DFT results

| compound | space group | system | functional | result | experimental value |
|---|---|---|---|---|---|
| ZnMgTe₂ | P3m1 | - | PBEsol | polycrystalline shear modulus in the Voigt-Reuss-Hill approximation 15.47 GPa; VRH Young's modulus 41.30 GPa; elastic constant C11 63.52 GPa; elastic constant C12 31.76 GPa; elastic constant C13 27.04 GPa | - |
| cristobalite-type BPO4 | I-4 | +0.5% biaxial strain in the (001) plane | PBEsol | polycrystalline shear modulus in the Voigt-Reuss-Hill approximation 59.25 GPa; VRH Young's modulus 131.2 GPa; elastic constant C11 144.6 GPa; elastic constant C12 -38.98 GPa; elastic constant C13 42.12 GPa | - |
| HgCdS₂ | R3m | - | PET-OMAD-S (machine-learned potential) | polycrystalline shear modulus in the Voigt-Reuss-Hill approximation 15.47 GPa; VRH Young's modulus 42.71 GPa; elastic constant C11 86.36 GPa; elastic constant C12 49.65 GPa; elastic constant C13 43.29 GPa; elastic constant C33 90.42 GPa | - |
| wurtzite indium antimonide | - | started as wurtzite | PBEsol | polycrystalline shear modulus in the Voigt-Reuss-Hill approximation 20.06 GPa; VRH Young's modulus 52.05 GPa; energy relative to zinc blende 11.64 meV atom⁻¹; Poisson's ratio (Hill) 0.297; calculated Vickers hardness (empirical relation) 3.029 GPa; polycrystalline longitudinal sound velocity 3.503 km/s | InSb (F-43m): shear modulus 22.1 GPa (isotropic average of measured elastic constants), Knoop hardness 2.2 GPa, longitudinal speed of sound 3.59 km/s (293 K); InSb (sphalerite, F-43m): Poisson's ratio 0.27; InSb (zincblende, F-43m): Young's modulus 61.9 GPa (isotropic polycrystal average) |
| Pb₂CaP₂ | P3̄m1 | - | PBEsol | polycrystalline shear modulus in the Voigt-Reuss-Hill approximation 19.46 GPa; VRH Young's modulus 49.10 GPa; elastic constant C11 82.62 GPa; elastic constant C12 27.26 GPa; elastic constant C13 16.82 GPa; elastic constant C33 42.45 GPa | - |
| delafossite silver gallium oxide | R3̄m | - | PET-OMAD-S (machine-learned potential) | polycrystalline shear modulus in the Voigt-Reuss-Hill approximation 46.18 GPa; VRH Young's modulus 125.5 GPa; elastic constant C11 233.2 GPa; elastic constant C12 84.61 GPa; elastic constant C13 77.93 GPa; elastic constant C33 418.9 GPa | - |
| In3BP4 | P-43m | - | GFN1-xTB (tight binding) | polycrystalline shear modulus in the Voigt-Reuss-Hill approximation 27.89 GPa; VRH Young's modulus 74.85 GPa; highest zone-center phonon frequency of the computed cell 484.2 cm-1; mixing energy relative to InP and BP in the F4̄3m structure 215.0 meV atom⁻¹; Poisson's ratio (Hill) 0.342; calculated Vickers hardness (empirical relation) 4.211 GPa | - |
| NbRuSi | F-43m | - | PET-OMAD-S (machine-learned potential) | polycrystalline shear modulus in the Voigt-Reuss-Hill approximation 37.05 GPa; VRH Young's modulus 104.3 GPa; elastic constant C11 231.4 GPa; elastic constant C12 166.9 GPa; elastic constant C44 40.67 GPa; Poisson's ratio (Hill) 0.408 | - |
| AlB2-type vanadium diboride | - | - | PET-MAD-S 1.6 (machine-learned potential) | polycrystalline shear modulus in the Voigt-Reuss-Hill approximation 239.6 GPa; VRH Young's modulus 540.5 GPa; elastic constant C11 622.0 GPa; elastic constant C12 106.0 GPa; elastic constant C13 55.69 GPa; elastic constant C33 517.4 GPa | Young's modulus 510 GPa |
| KTaO3 | Pm-3m | - | LAK | polycrystalline shear modulus in the Voigt-Reuss-Hill approximation 132.5 GPa; VRH Young's modulus 327.6 GPa; Poisson's ratio (Hill) 0.236; polycrystalline longitudinal sound velocity 7.464 km/s; transverse wave speed cT in a polycrystalline solid 4.388 km/s | shear modulus 124 GPa, Young's modulus 316 GPa, Poisson's ratio 0.27 |
| GaBPSb | P3m1 | - | MACE-MPA-0 (machine-learned potential) | polycrystalline shear modulus in the Voigt-Reuss-Hill approximation 41.78 GPa; VRH Young's modulus 105.9 GPa; elastic constant C11 145.5 GPa; elastic constant C12 60.33 GPa; elastic constant C13 30.47 GPa; elastic constant C33 150.2 GPa | - |
| wurtzite CdSe | P63mc | - | PET-OMAD-S (machine-learned potential) | polycrystalline shear modulus in the Voigt-Reuss-Hill approximation 14.21 GPa; VRH Young's modulus 39.02 GPa; elastic constant C11 70.72 GPa; elastic constant C12 44.69 GPa; elastic constant C13 37.22 GPa; elastic constant C33 82.01 GPa | shear modulus 15 GPa (polycrystal, 298 K), Young's modulus 50 GPa, C11 74.6 GPa, C12 46.1 GPa, C13 39.26 GPa (wurtzite, single crystal, 298 K, adiabatic), C33 83.6 GPa (hexagonal) |
| PtCd | P6̄m2 | - | PET-OMAD-S (machine-learned potential) | polycrystalline shear modulus in the Voigt-Reuss-Hill approximation 47.07 GPa; VRH Young's modulus 128.3 GPa; elastic constant C11 196.9 GPa; elastic constant C12 116.7 GPa; elastic constant C13 129.4 GPa; elastic constant C33 281.4 GPa | - |
| LiLaGe | P6₃mc | - | PET-OMAD-S (machine-learned potential) | polycrystalline shear modulus in the Voigt-Reuss-Hill approximation 30.20 GPa; VRH Young's modulus 75.53 GPa; elastic constant C11 98.14 GPa; elastic constant C12 35.03 GPa; elastic constant C13 32.92 GPa; elastic constant C33 65.06 GPa | - |
| SiSn | P6̄m2 | - | PBEsol | polycrystalline shear modulus in the Voigt-Reuss-Hill approximation 37.14 GPa; VRH Young's modulus 92.80 GPa; elastic constant C11 119.8 GPa; elastic constant C12 37.73 GPa; elastic constant C13 25.24 GPa; elastic constant C33 138.9 GPa | - |
| Y₂SeS | P4/mmm | - | PET-OMAD-S (machine-learned potential) | polycrystalline shear modulus in the Voigt-Reuss-Hill approximation 33.68 GPa; VRH Young's modulus 90.38 GPa; highest zone-center phonon frequency of the computed cell 259.4 cm-1; mixing energy relative to YS and YSe in the Fm3̄m structure 21.93 meV atom⁻¹; Poisson's ratio (Hill) 0.342; polycrystalline longitudinal sound velocity 5.031 km/s | - |
| AlNbC₂ | P3m1 | - | PET-OMat-S (machine-learned potential) | polycrystalline shear modulus in the Voigt-Reuss-Hill approximation 88.38 GPa; VRH Young's modulus 230.4 GPa; elastic constant C11 313.6 GPa; elastic constant C12 195.7 GPa; elastic constant C13 96.11 GPa; elastic constant C33 358.0 GPa | - |
| AlRu₂Ta | P4/mmm | - | SevenNet-0 (machine-learned potential) | polycrystalline shear modulus in the Voigt-Reuss-Hill approximation 57.60 GPa; VRH Young's modulus 160.5 GPa; elastic constant C11 350.4 GPa; elastic constant C12 192.1 GPa; elastic constant C13 216.2 GPa; elastic constant C33 303.1 GPa | - |
| galena (PbS) | Fm-3m | at 1 GPa | PET-OMAD-S (machine-learned potential) | polycrystalline shear modulus in the Voigt-Reuss-Hill approximation 25.84 GPa; VRH Young's modulus 67.25 GPa; elastic constant C11 146.7 GPa; elastic constant C12 11.31 GPa; elastic constant C44 11.75 GPa; Poisson's ratio (Hill) 0.301 | PbS (Fm-3m) at ambient pressure: shear modulus 34.3 GPa (isotropic-solid value), C12 29.8 GPa (300 K), C44 25 GPa (single crystal); PbS (cubic, Fm-3m) at ambient pressure: C11 126 GPa (single crystal, 298 K); PbS (galena, Fm-3m) at ambient pressure: Young's modulus 83.3 GPa, Poisson's ratio 0.28 (isotropic mean value for mineral) |
| ZnAl2Se4 | I-4 | on the lattice of CdAl2Se4 | PBEsol | polycrystalline shear modulus in the Voigt-Reuss-Hill approximation 22.35 GPa; VRH Young's modulus 53.88 GPa; elastic constant C11 50.66 GPa; elastic constant C12 15.73 GPa; elastic constant C13 23.40 GPa | - |
| rock-salt rubidium bromide | - | at 4.5 GPa | PBE | polycrystalline shear modulus in the Voigt-Reuss-Hill approximation 8.44 GPa; VRH Young's modulus 23.27 GPa; elastic constant C11 77.14 GPa; elastic constant C12 9.16 GPa; elastic constant C44 1.48 GPa | RbBr (Fm-3m) at ambient pressure: shear modulus 6.5 GPa (polycrystal, 298 K), Young's modulus 17 GPa (polycrystal, 298 K), C12 4.71 GPa (single crystal, 220 K), C44 3.8 GPa (295 K); RbBr (cubic, Fm-3m) at ambient pressure: C11 31.52 GPa (single crystal, 300 K) |
| MgAgSn | F-43m | - | PET-OMAD-S (machine-learned potential) | polycrystalline shear modulus in the Voigt-Reuss-Hill approximation 18.46 GPa; VRH Young's modulus 50.22 GPa; elastic constant C11 76.82 GPa; elastic constant C12 51.67 GPa; elastic constant C44 23.87 GPa; Poisson's ratio (Hill) 0.361 | - |
| silicon carbide | P6̄m2 | - | PET-OMAD-S (machine-learned potential) | polycrystalline shear modulus in the Voigt-Reuss-Hill approximation 137.7 GPa; VRH Young's modulus 333.3 GPa; elastic constant C11 438.6 GPa; elastic constant C12 105.3 GPa; elastic constant C13 24.31 GPa; elastic constant C33 542.1 GPa | SiC (mixed 4H and 6H, P63mc): Young's modulus 440 GPa (ceramic, 1 wt% C added, 0.22 wt% O in powder, mainly 6H); SiC (phase not stated): shear modulus 181 GPa (sublimed, 3.157 g/cm3) |
| zinc-blende mercury sulfide | - | at 3 GPa | PBEsol | polycrystalline shear modulus in the Voigt-Reuss-Hill approximation 13.06 GPa; VRH Young's modulus 37.02 GPa; elastic constant C11 83.18 GPa; elastic constant C12 70.11 GPa; elastic constant C44 20.70 GPa; Poisson's ratio (Hill) 0.417 | HgS (cubic, F-43m) at ambient pressure: C12 62.2 GPa, C44 26.4 GPa; HgS (β, F-43m) at ambient pressure: C11 81.3 GPa (300 K) |
| AlSc₂N₃ | I4/mmm | - | PET-OMAD-S (machine-learned potential) | polycrystalline shear modulus in the Voigt-Reuss-Hill approximation 166.0 GPa; VRH Young's modulus 393.4 GPa; elastic constant C11 433.1 GPa; elastic constant C12 61.98 GPa; elastic constant C13 121.1 GPa; elastic constant C33 396.9 GPa | - |
| NbTi₂CN₂ | I4mm | - | SevenNet-l3i5 (machine-learned potential) | polycrystalline shear modulus in the Voigt-Reuss-Hill approximation 149.4 GPa; VRH Young's modulus 377.3 GPa; elastic constant C11 469.9 GPa; elastic constant C12 211.1 GPa; elastic constant C13 137.6 GPa; elastic constant C33 474.3 GPa | - |
| ilmenite-type magnesium titanate | - | at 5 GPa | PBEsol | polycrystalline shear modulus in the Voigt-Reuss-Hill approximation 94.50 GPa; VRH Young's modulus 244.3 GPa; elastic constant C11 357.7 GPa; elastic constant C12 166.0 GPa; elastic constant C13 113.2 GPa | - |
| InAg₂Au | P6̄m2 | - | PBEsol | polycrystalline shear modulus in the Voigt-Reuss-Hill approximation 26.40 GPa; VRH Young's modulus 73.04 GPa; elastic constant C11 127.5 GPa; elastic constant C12 88.81 GPa; elastic constant C13 86.73 GPa; elastic constant C33 163.2 GPa | - |
| rock-salt NbC | Fm-3m | at 7.5 GPa | PET-OMAD-S (machine-learned potential) | polycrystalline shear modulus in the Voigt-Reuss-Hill approximation 148.3 GPa; VRH Young's modulus 382.9 GPa; elastic constant C11 617.0 GPa; elastic constant C12 149.5 GPa; elastic constant C44 108.4 GPa; Poisson's ratio (Hill) 0.291 | NbC (Fm-3m) at ambient pressure: Young's modulus 429 GPa (polycrystal, 300 K, nanoindentation); NbC (cubic, Fm-3m) at ambient pressure: shear modulus 200 GPa (293 K); NbC (fcc, Fm-3m) at ambient pressure: Poisson's ratio 0.21; NbC (rock salt, Fm-3m) at ambient pressure: C11 620 GPa (single crystal), C12 200 GPa (single crystal), C44 150 GPa (single crystal) |
| Cd₄Te₃S | Cm | - | PET-OMAD-S (machine-learned potential) | polycrystalline shear modulus in the Voigt-Reuss-Hill approximation 13.49 GPa; VRH Young's modulus 36.67 GPa; highest zone-center phonon frequency of the computed cell 245.7 cm-1; mixing energy relative to CdS and CdTe in the P63mc structure 28.88 meV atom⁻¹; Poisson's ratio (Hill) 0.359; polycrystalline longitudinal sound velocity 3.291 km/s | - |
| AlScAs₂ | P3m1 | - | LDA | polycrystalline shear modulus in the Voigt-Reuss-Hill approximation 14.15 GPa; VRH Young's modulus 39.61 GPa; elastic constant C11 90.53 GPa; elastic constant C12 48.51 GPa; elastic constant C13 54.86 GPa | - |
| AlPtTi₂ | P3m1 | - | PET-MAD-S 1.6 (machine-learned potential) | polycrystalline shear modulus in the Voigt-Reuss-Hill approximation 29.69 GPa; VRH Young's modulus 82.72 GPa; elastic constant C11 144.5 GPa; elastic constant C12 125.4 GPa; elastic constant C13 91.67 GPa; elastic constant C33 273.6 GPa | - |